Ti3NbC2N2 [R3m] | SCAN+rVV10 (remark: doubtful: it includes the strain energy of another functional's geometry) | formation enthalpy: -1.41 eV atom⁻¹
NaBa2O6Br [Fm-3m] | PBEsol+D3(BJ) | cell volume per atom: 13.4 A^3/atom
C14H14B2N2O12Pt [P-1], at 3 GPa | rVV10 | cell volume per atom: 8.7 A^3/atom; vs observed: C14H14B2N2O12Pt (P-1) at ambient pressure: volume = 10.03 Å³/atom (173 K, diffraction)
trigonal KMnVF6 [P312] | EV93 | largest local magnetic moment (spin contribution): 4.587 μ_B
orthorhombic MnPd5 [Amm2], +1.5% uniaxial strain parallel to [100] | PBEsol+DMFT | largest persistent d-electron local moment in the paramagnet: 4.146 μ_B | largest unscreened (instantaneous) d-shell local moment: 4.218 μ_B
Sr2ZnAsSb [Cmc21] | PET-OMAD-S (machine-learned potential) | cell volume per atom: 29.0 A^3/atom
monoclinic Fe4Pt3Co [C2/m] | DFT-PBEsol | Co-site bond length averaged over the 12 nearest neighbours: 2.592 Å
tetragonal RbKSc2P2O [I4mm] | SevenNet-l3i5 (machine-learned potential) | B0: 27 GPa
orthorhombic Ca2Co2CuO5 [Amm2], (001) in-plane biaxial strain of +2% | DFT (r2SCAN) (remark: doubtful: the run may have ended in a false, metastable or unconverged electronic or spin state) | lattice parameter c: 18.80 Å | mass density: 4.734 g/cm³ | mean distance to the closest neighbouring atom: 2.007 Å | shortest Cu nearest-neighbour distance: 1.907 Å | maximum first-shell Cu–neighbour separation r_max: 1.950 Å | out-of-plane strain normal to (001): -2.183 %
SiPd2 [I4/mmm], +2.25% shear strain between [100] and [001] | SCAN+rVV10 | electronic DOS in a window of about ±0.2 eV centered on the Fermi energy: 0.326 states/eV per atom | strain energy: 1.651 meV atom⁻¹ | shearing stress: 1.667 GPa
Li5NBr2 [Immm] | TASK (remark: doubtful) | conduction-band effective mass: 0.50 m_0
monoclinic Ni2AuAgSn4 [P2/m] | hybrid DFT (HSE06) | formation enthalpy: -0.17 eV atom⁻¹
monoclinic Sr4PbSeI2 [P2/m], keeping the Ba4PbSeI2 lattice | hybrid DFT (HSE06) | computed minimum direct band gap: 0.263 eV
monoclinic Sr2HfH8 [C2/m] | MACE-MPA-0 (machine-learned potential) (remark: without LO-TO splitting) | maximum zone-center phonon frequency (no LO-TO splitting): 1468 cm-1
orthorhombic Ta2NbW5 [Fmmm] | HSE12s+SOC | electronic DOS in a window of about ±0.4 eV centered on the Fermi energy: 0.459 states/eV per atom
rhombohedral Pd3Cu2In2 [R-3m], (0001) in-plane biaxial strain of +1% | DFT (r2SCAN) | unit-cell parameter a: 4.519 Å | lattice parameter c: 19.05 Å | mass density: 9.998 g/cm³ | mean distance to the closest neighbouring atom: 2.595 Å | shortest In nearest-neighbour distance: 2.645 Å | maximum first-shell In–neighbour separation r_max: 3.365 Å
trigonal TiMo2S8 [P-3m1] | GFN1-xTB (tight binding) (remark: doubtful) | orientationally averaged effective hole mass (harmonic average): 1.996 m_0
trigonal TaV5 [P-3m1] | DFT-PBEsol | electronic DOS in a window of about ±0.2 eV centered on the Fermi energy: 1.620 states/eV per atom
tetragonal Rb2CaMgBi2 [P-4m2] | optB88-vdW (remark: without LO-TO splitting) | maximum zone-center phonon frequency (no LO-TO splitting): 213 cm-1
triclinic FePt3Ni2 [P1], P1 configuration | DFT (LDA) (remark: doubtful: it includes the strain energy of another functional's geometry) | energy relative to the C2/m ordering: -9.192 meV atom⁻¹
NiPtO4 [P-3m1], -3% uniaxial strain along [0001] | r2SCAN+rVV10 | cell volume per atom: 10.4 A^3/atom
tetragonal Cs4KCuO2Te [P4/mmm] | WC (remark: doubtful: it includes the strain energy of another functional's geometry) | formation enthalpy: -1.05 eV atom⁻¹
hexagonal LaCuGe [P6_3/mmc] | MACE-MPA-0 (machine-learned potential) | cell volume per atom: 22.6 A^3/atom
monoclinic NiSeBr [C2/m], keeping the PdSeBr lattice | r2SCAN+rVV10 (remark: doubtful) | orientationally averaged effective hole mass (harmonic average): 1.083 m_0